The (001) surface of Mg2Ag in I4/mmm (10.1 Å film) was studied in r2SCAN+D3(BJ), where its E_vac − EF equals 3.42 eV.

Within optB88-vdW, a two-dimensional crystal of graphite (C) in P63/mmc (5-layer-thick film) is found to have an E_vac − EF of 4.51 eV. As measured, C (P63/mmc) has a work function of 4.8 eV (film, 7 layers, Kelvin probe force microscopy in ultra-high vacuum).

A (0001)-oriented surface of Rb3Bi intermetallic in P63/mmc (17.4 Å thick film) was studied in GGA-PBE (remark: doubtful), where its E_vac − EF equals 2.17 eV.

Within GGA-PBE, a (001)-oriented surface of orthorhombic NiSi in Pnma (11.2 Å thick film) is found to have an E_vac − EF of 4.46 eV. In experiments on NiSi (Pnma), the work function is 4.84 eV.

Within GGA-PBEsol, a (0001)-oriented surface of C40 VSi2 (8.4 Å thick film) is found to have an E_vac − EF of 4.20 eV. As measured, VSi2 (P6222) has a work function of 3.2 eV (298 K).

A (001)-oriented surface of zinc antimonide ZnSb2 in Pa-3 (6.6 Å thick film) was studied in optB88-vdW, where its E_vac − EF equals 4.80 eV.

Within GGA-PBEsol, a (111)-oriented surface of bcc In (10.7 Å thick film) is found to have an E_vac − EF of 3.85 eV. When In (phase not stated) is measured, the work function is 4.12 eV (polycrystal or average over low-index faces).

A (010)-oriented surface of titanium platinum silicide TiPtSi in Pnma (9.5 Å thick film) was studied in GGA-PBE, where its E_vac − EF equals 4.65 eV.

A two-dimensional crystal of Ga2Ni2S4Br3Cl was studied in GGA-PBEsol (remark: doubtful), where its E_vac − EF equals 5.46 eV.

An As-on-S substitution in a sheet of tantalum sulfide TaS2 (+1% in-plane biaxial strain, 1 in 24 substituted) was studied in GGA-PBE, where its E_vac − EF equals 5.91 eV.

A (001)-oriented surface of MnP-type CrP (8.9 Å thick film) was studied in r²SCAN (remark: doubtful), where its E_vac − EF equals 5.05 eV.

A (10-11)-oriented surface of Au2In3Sn intermetallic in R-3m (8.0 Å thick film) was studied in vdW-DF-C09, where its E_vac − EF equals 4.08 eV.

A Br-on-Se substitution (site 3 of 4) in a sheet of Sb3GaSe4Te2 (sublattice concentration 1/8) was studied in GGA-PBEsol (remark: doubtful), where its E_vac − EF equals 4.52 eV.

Within DFT-LDA, a (110)-oriented surface of vanadium nitride VN in F-43m (4.6 Å thick film) is found to have an E_vac − EF of 4.64 eV. As measured, VN (Fm-3m) has a work function of 3.56 eV.

Within PBE+D3(BJ), the (11-20) surface of SnSi4C3Ge2 in P3m1 (6.9 Å film) is found to have an E_vac − EF of 4.37 eV.

Within GGA-PBEsol, a (010)-oriented surface of scandium vanadium silicide ScVSi2 in Pmc21 (10.1 Å thick film) is found to have an E_vac − EF of 3.59 eV.

Within GGA-PBEsol, a (11-20)-oriented surface of NiAs-type BiNi (6.2 Å thick film) is found to have an E_vac − EF of 4.41 eV.

A film with its surfaces parallel to the (101) planes of hafnium silicide Hf2Si (~10 Å thick) was studied in DFT-LDA, where its E_vac − EF equals 3.74 eV.

Within rev-vdW-DF2, a (11-20)-oriented surface of Nb2CP MAX phase (4.9 Å thick film) is found to have an E_vac − EF of 4.57 eV.

Within GGA-PBEsol, a film with its surfaces parallel to the (0001) planes of Mg3Au intermetallic (approximately 13 Å thick, with Hg on the outermost Mg sites) is found to have an E_vac − EF of 4.26 eV.

A (11-20)-oriented surface of CuSi2P3 in P3m1 (5.6 Å thick film) was studied in GGA-PBE, where its E_vac − EF equals 5.12 eV.

A (11-20)-oriented surface of Cu6Zn intermetallic in R-3m (3.8 Å thick film) was studied in GGA-PBEsol, where its E_vac − EF equals 4.30 eV.

Within DFT-LDA, a film with its surfaces parallel to the (100) planes of copper silicide Cu3Si (~7 Å thick) is found to have an E_vac − EF of 4.77 eV.

A (100)-oriented surface of CoFe intermetallic in C2/m (4.2 Å thick film) was studied in GGA-PBE, where its E_vac − EF equals 3.93 eV.

Within GGA-PBEsol, a (001)-oriented surface of platinum germanide PtGe2 in Pnnm (5.8 Å thick film) is found to have an E_vac − EF of 4.69 eV.

Within GGA-PBEsol, a (001)-oriented surface of B1 YSb (6.1 Å thick film) is found to have an E_vac − EF of 3.99 eV.

A (11-20)-oriented surface of NiCdZnSn intermetallic in P3m1 (8.4 Å thick film) was studied in GGA-PBE, where its E_vac − EF equals 4.16 eV.

A (11-20)-oriented surface of MnCu intermetallic in R-3m (6.4 Å thick film) was studied in GGA-PBE (remark: not the ground state), where its E_vac − EF equals 4.02 eV.

The (101) surface of SrRh2Ge2 in I4/mmm (11.8 Å film) was studied in r²SCAN, where its E_vac − EF equals 4.42 eV.

Within GGA-PBE, the (001) surface of MoGe2 in Pnma (4.3 Å film) is found to have an E_vac − EF of 4.14 eV.

A film with its surfaces parallel to the (001) planes of Cu (~14 Å thick) was studied in GGA-PBEsol, where its E_vac − EF equals 4.66 eV.

The (101) surface of ThCr2Si2-type BaRh2As2 in I4/mmm (3.8 Å film) was studied in GGA-PBEsol, where its E_vac − EF equals 4.37 eV.